Q: What does r²SCAN give for alpha-ZnLi2GeS4?
A: The formation energy is -1.04 eV per atom.

Task: estimate the r²SCAN result for NaBCl4 (I-42m, #121).
Answer: formation energy -1.44 eV per atom

Q: What does r2SCAN+U+rVV10 give for VCrO2Br2 (Pmm2, #25)?
A: The formation energy is -1.78 eV per atom.

Task: estimate the r²SCAN result for La3IrPt2 (C2/m).
Answer: formation energy -1.11 eV per atom

Q: What does r²SCAN give for Ga2Ca (Imma, #74)?
A: The formation energy is -0.58 eV per atom.
As measured, Ga2Ca (P63/mmc) has a formation enthalpy of -116 kJ/mol (give or take 0.05, at 298 K, by liquid-gallium solution calorimetry).

Task: estimate the r²SCAN result for MnTbB4 (Pbam, #55).
Answer: formation energy -0.66 eV per atom

Q: What does r²SCAN give for Ag2Cu5 (I4/mmm, #139)?
A: The formation energy is 0.06 eV per atom.

Task: estimate the r2SCAN+U+rVV10 result for Cs2MoI5Br (I4mm).
Answer: formation energy -1.07 eV per atom

Q: What does r²SCAN give for SnPtTb (Pnma, #62)?
A: The formation energy is -1.18 eV per atom.

Q: What does r²SCAN give for Cr2WB4 (Immm, #71)?
A: The formation energy is -0.36 eV per atom.

Task: estimate the r2SCAN+U+rVV10 result for MnOAt2 (C2/m, #12).
Answer: formation energy -0.70 eV per atom

Q: What does r²SCAN give for Cu3Zn13 (Amm2)?
A: The formation energy is -0.06 eV per atom.

Q: What does r²SCAN give for Rh3Ta2Ca (P4/mmm, #123)?
A: The formation energy is -0.46 eV per atom.

Task: estimate the r2SCAN+rVV10 result for GaSF (Pnnm, #58).
Answer: formation energy -1.66 eV per atom

Task: estimate the r²SCAN result for Ca2Au4Al3Sn (P-4m2).
Answer: formation energy -0.64 eV per atom

Task: estimate the r2SCAN+rVV10 result for AuAgNa2Te2 (P-6m2, #187).
Answer: formation energy -0.58 eV per atom

Task: estimate the r²SCAN result for CuFeLa3 (C2/m, #12).
Answer: formation energy 0.04 eV per atom

Task: estimate the r²SCAN result for MoLaB3 (P2_1/m, #11).
Answer: formation energy -0.45 eV per atom

Q: What does r²SCAN give for CrPd4Au (Pmmm)?
A: The formation energy is -0.12 eV per atom.

Task: estimate the r²SCAN result for Zn2AgPt (Fm-3m, #225).
Answer: formation energy -0.35 eV per atom

Q: What does r2SCAN+rVV10 give for Eu3Si2As4 (P2_1/c, #14)?
A: The formation energy is -1.02 eV per atom.

Q: What does r²SCAN give for Al3V13 (Amm2, #38)?
A: The formation energy is -0.18 eV per atom.

Task: estimate the r²SCAN result for AuNi2Se3 (P-3m1, #164).
Answer: formation energy -0.24 eV per atom

Task: estimate the r²SCAN result for Ag2O (Ibam).
Answer: formation energy -0.13 eV per atom
In experiments on Ag2O (cubic, Pn-3m), the formation enthalpy is -31 kJ/mol (298 K).